Computed values

Calculations on Au₂V (No. 63) with LAK yield an E_f of -0.12 eV per atom.

Experimentally, AlH3 (R-3c) has a formation enthalpy of -12 kJ/mol (hexagonal, 298.15 K). With vdW-DF-cx, we obtain for AlH3 (R-3c) an E_f of -0.03 eV per atom.

Calculations on Ta₂Tl₄S₁₁ (No. 2) with revTPSS yield an E_f of -0.57 eV per atom.

As measured, AlHfNi2 (Fm-3m) has a formation enthalpy of -232.8 kJ/mol, or -0.6032 eV/atom (high-temperature direct synthesis calorimetry). Calculations on Heusler AlHfNi₂ with B3LYP yield an E_f of -0.68 eV per atom.

With B3LYP, we obtain for Cu2MgSiS4 (Pmn21) an E_f of -0.91 eV per atom.

In the lab, HgF2 (Fm-3m) shows a formation enthalpy of -405 kJ/mol, or -1.4 eV/atom (298 K). Calculations on mercury difluoride (No. 225) with r2SCAN yield an E_f of -1.60 eV per atom.

In experiments on Sb2O3 (Fd-3m), the formation enthalpy is -1440.6 kJ/mol for Sb4O6 (cubic, 298 K). Calculations on senarmontite (antimony sesquioxide) with LDA yield an E_f of -1.53 eV per atom.

Calculations on EuZnGeS4 (Fddd) with B3LYP yield an E_f of -1.10 eV per atom.

As measured, La2O2S (P-3m1) has a formation enthalpy of -1724 kJ/mol (powder, average of compiled experimental values). With LDA, we obtain for hexagonal La2O2S (P-3m1) an E_f of -3.39 eV per atom.

With r²SCANh, we obtain for chalcopyrite silver thioaluminate (No. 122) an E_f of -0.95 eV per atom.

With LAK, we obtain for ZnErCsSe₃ (No. 63) an E_f of -1.61 eV per atom.

With PBEsol, we obtain for Zr₂Ba₃S₇ (No. 136) an E_f of -1.95 eV per atom.